Compound	Space group	Functional	Cell volume per atom [Å³ per atom]	observed
LaZn₃P₃	#194	r²SCAN+rVV10	20.2	-
Ir₄Cd₂B₃	#38	r²SCAN+rVV10	12.9	-
ordered Mg₀.₂₅Hg₀.₅Cd₀.₂₅S	#115	DFT (r2SCAN)	25.0	-
Na₃Al₃(PO₄)₄	#14	DFT (r2SCAN)	11.8	-
SmPt₂B₂C	#107	DFT (r2SCAN)	13.3	-
gallium(I) bromide	#225	r²SCAN+rVV10	29.7	-
VCr₃B₄	#8	DFT (r2SCAN)	8.4	-
YAlSi	#63	DFT (r2SCAN)	19.6	volume = 19.57 Å³/atom (diffraction)
L12 YAl3	Pm-3m	DFT (r2SCAN)	19.1	-
Th3WN6	R-3m	DFT (r2SCAN)	15.3	-
Ce₂Ir₅B₂	#166	DFT (PBE)	15.4	volume = 15.16 Å³/atom (diffraction)
Sc₃MoIr₂Si₃	#38	DFT (r2SCAN)	15.9	-
Rb₂Te₂S	#9	r²SCAN+rVV10	36.5	-
Ba₂NiNbO₆	#225	DFT (r2SCAN)	12.9	-
LaPdBi	#194	r²SCAN+rVV10	26.3	-
palladium diarsenide	#205	DFT (r2SCAN)	18.3	volume = 17.81 Å³/atom (diffraction)
mercuric hexafluorosilicate	#148	DFT (r2SCAN)	12.4	-
LaPoI	#14	DFT (r2SCAN)	42.3	-
mercury titanate	#167	r²SCAN+rVV10	11.3	-
TiCu₂Si₂	#71	DFT (r2SCAN)	12.9	-
thorium nitride chloride	#129	r²SCAN+D4	19.3	-
Rh₂AlH₂	#139	DFT (PBE)	9.5	-
EuNi₂Ga₃	#63	DFT (r2SCAN)	16.4	-
NaTl₂O₂F₃	#59	DFT (PBE)	15.2	-